Within MS2, VNb2 (space group I4/mmm) is found to have a density of states N(E) averaged over approximately EF ± 0.2 eV of 1.624 states/eV per atom and a mean magnitude of the group velocity on the Fermi surface of 3.823 10⁵ m/s. Within LDA, WTiS₃Te (space group P3m1, No. 156) is found to have a density of states N(E) averaged over approximately EF ± 0.2 eV of 0.460 states/eV per atom and a maximum spin magnetic moment on a single atom of 0.000 μ_B. Within r2SCAN, HfSi (space group Fm3̄m, No. 225) is found to have a density of states N(E) averaged over approximately EF ± 0.2 eV of 0.240 states/eV per atom, a mean magnitude of the group velocity on the Fermi surface of 4.807 10⁵ m/s, a directionally averaged bare plasma frequency of 2.651 eV and a ρ × λ (directional average) of 36.64 10⁻¹⁶ Ω m². Within LDA (VWN), MoAu₃Zn₂ (space group P4/mmm, No. 123) is found to have a density of states N(E) averaged over approximately EF ± 0.2 eV of 0.435 states/eV per atom. Within r2SCAN, Zr₄CN₃ (space group P3̄m1, No. 164) is found to have a density of states N(E) averaged over approximately EF ± 0.2 eV of 0.259 states/eV per atom. hcp Sr (space group P6₃/mmc, No. 194) was studied in r2SCAN, where its density of states N(E) averaged over approximately EF ± 0.2 eV equals 1.290 states/eV per atom, its mean magnitude of the group velocity on the Fermi surface equals 3.180 10⁵ m/s, its GH equals 6.58 GPa, its E_Hill equals 16.72 GPa, its energy relative to fcc equals -3.61 meV/atom and its Hill-averaged Poisson ratio equals 0.270. When Sr (Fm-3m) is measured, the shear modulus is 6.03 GPa. When Sr (fcc, Fm-3m) is measured, the Young's modulus is 15.7 GPa (300 K, annealed) and the Poisson's ratio is 0.28 (polycrystal). Within AM05, ZrTa₃C₄ (space group I4/mmm, No. 139) is found to have a density of states N(E) averaged over approximately EF ± 0.2 eV of 0.292 states/eV per atom. Mg₂RuGa₃ (space group R3̄m, No. 166) was studied in LDA, where its density of states N(E) averaged over approximately EF ± 0.2 eV equals 0.386 states/eV per atom. Within r2SCAN, HfPdAl2 (space group P4/mmm) is found to have a density of states N(E) averaged over approximately EF ± 0.2 eV of 0.384 states/eV per atom, a mean magnitude of the group velocity on the Fermi surface of 6.629 10⁵ m/s, a directionally averaged bare plasma frequency of 5.401 eV, a basal-plane Drude plasma energy ħω_p of 5.488 eV, a bare c-axis plasma frequency ωp,c of 5.222 eV and a ρ × λ (directional average) of 12.05 10⁻¹⁶ Ω m². BaPt₂Cu₃ (space group P6/mmm, No. 191) was studied in HSE06, where its density of states N(E) averaged over approximately EF ± 0.2 eV equals 0.237 states/eV per atom. A15 Ta₃Ge was studied in HSE06, where its density of states N(E) averaged over approximately EF ± 0.2 eV equals 0.896 states/eV per atom. Within HSE06, CsAuCuTe₂ (space group Cmme, No. 67) (remark: doubtful: it relaxed to a cell whose proportions differ from the given one's by over 8%) is found to have a density of states N(E) averaged over approximately EF ± 0.2 eV of 0.262 states/eV per atom, a GH of 6.99 GPa, an E_Hill of 17.05 GPa, a Hill-averaged Poisson ratio of 0.221, a longitudinal wave velocity of the polycrystalline aggregate of 1.755 km/s and a polycrystalline shear wave velocity of 1.051 km/s. NbNi4Ga (space group C2/m) was studied in LDA, where its density of states N(E) averaged over approximately EF ± 0.2 eV equals 0.679 states/eV per atom. Be (space group P6₃/mmc, No. 194) (+5.4% shear strain between [0001] and [11-20]) was studied in PBEsol+D3(BJ), where its density of states N(E) averaged over approximately EF ± 0.2 eV equals 0.069 states/eV per atom, its directionally averaged bare plasma frequency equals 5.873 eV, its ρ × λ (directional average) equals 18.07 10⁻¹⁶ Ω m², its strain energy Es equals 12.73 meV/atom and its shear stress σs equals 9.879 GPa. 1T-PtTe₂ (+0.75% shear strain between [1-100] and [11-20]) was studied in LDA (VWN), where its density of states N(E) averaged over approximately EF ± 0.2 eV equals 0.421 states/eV per atom and its mean magnitude of the group velocity on the Fermi surface equals 5.137 10⁵ m/s. L12 Mn3Ge (space group Pm-3m) (-2% biaxial strain in the (001) plane) was studied in optB86b-vdW, where its density of states N(E) averaged over approximately EF ± 0.2 eV equals 1.121 states/eV per atom, its mean magnitude of the group velocity on the Fermi surface equals 1.916 10⁵ m/s, its spin polarization near the Fermi level equals 52.92 %, its maximum spin magnetic moment on a single atom equals 1.707 μ_B, its strain energy Es equals 4.055 meV/atom and its average in-plane stress (σxx + σyy)/2 (tensile > 0) equals -3.319 GPa. Experimentally, unstrained Mn3Ge (Pm-3m) has an ordered moment of 0.87 μB (powder, for Mn, saturation magnetisation per Mn). ordered AlAs₀.₄Sb₀.₆ (space group R3̄m, No. 166) (-3% biaxial strain in the (11-20) plane) was studied in LAK, where its density of states N(E) averaged over approximately EF ± 0.2 eV equals 0.390 states/eV per atom and its average in-plane stress (σxx + σyy)/2 (tensile > 0) equals -3.798 GPa. Sc2LaNi (space group P4mm) was studied in TM, where its density of states N(E) averaged over approximately EF ± 0.2 eV equals 1.499 states/eV per atom and its mean magnitude of the group velocity on the Fermi surface equals 2.095 10⁵ m/s. Within PBEsol+SOC, Ag2In3 (space group P-3m1) is found to have a density of states N(E) averaged over approximately EF ± 0.2 eV of 0.399 states/eV per atom. Within HSE06, C49 ZrSi₂ (at 3 GPa) is found to have a density of states N(E) averaged over approximately EF ± 0.2 eV of 0.210 states/eV per atom. Within HISS+SOC, Pd4Au3Al (space group I4/mmm) (on the lattice of Pd4Zn3Al) is found to have a density of states N(E) averaged over approximately EF ± 0.2 eV of 0.172 states/eV per atom. ordered VSi₀.₇₅Ge₀.₂₅ (space group R3, No. 146) was studied in r2SCAN, where its density of states N(E) averaged over approximately EF ± 0.2 eV equals 0.462 states/eV per atom. ZrNi₂In (space group P6₃/mmc, No. 194) was studied in LDA, where its density of states N(E) averaged over approximately EF ± 0.2 eV equals 0.658 states/eV per atom. Within SCAN+rVV10, LuOsH₆ (space group R3̄m, No. 166) is found to have a density of states N(E) averaged over approximately EF ± 0.2 eV of 0.149 states/eV per atom, a spin polarization near the Fermi level of -68.33 % and a maximum spin magnetic moment on a single atom of 0.787 μ_B.